{"compound": "BiSc₆Se₅", "space_group": "C2/m, #12", "method": "r2SCAN+rVV10", "volume [Å³/atom]": 21}
{"compound": "CrFe₃", "space_group": "Pm3̄m, #221", "method": "r2SCAN", "volume [Å³/atom]": 12}
{"compound": "GaSe2", "space_group": "C2/m", "method": "r2SCAN+rVV10", "volume [Å³/atom]": 23}
{"compound": "LiCu₂F₅", "space_group": "C2/c, #15", "method": "r2SCAN", "volume [Å³/atom]": 11}
{"compound": "WSb₂O₆", "space_group": "Fmm2, #42", "method": "r2SCAN+rVV10", "volume [Å³/atom]": 14, "experimental value": "WSb2O6 (P-1): volume 14.04 Å³/atom (295 K, diffraction)"}
{"compound": "Nb₃GeN", "space_group": "Cmcm, #63", "method": "r2SCAN", "volume [Å³/atom]": 14}
{"compound": "ordered Mg₀.₂₅Cd₀.₇₅O", "space_group": "Pm3̄m, #221", "method": "HSE06", "volume [Å³/atom]": 12}
{"compound": "B2 PdAl", "space_group": "Pm-3m", "method": "PBEsol", "volume [Å³/atom]": 14}
{"compound": "Th₂Zr₃Ge₄", "space_group": "Pnma, #62", "method": "r2SCAN", "volume [Å³/atom]": 22}
{"compound": "CaMo₂O₄", "space_group": "Pnma, #62", "method": "r2SCAN+U", "volume [Å³/atom]": 12}
{"compound": "high-pressure clinoenstatite (magnesium metasilicate)", "space_group": "C2/c, #15", "method": "r2SCAN+U", "volume [Å³/atom]": 10, "experimental value": "MgSiO3 (Pbca): volume 10.42 Å³/atom (diffraction)"}
{"compound": "Zr₅Zn₄", "space_group": "P6₃/mcm, #193", "method": "r2SCAN", "volume [Å³/atom]": 19}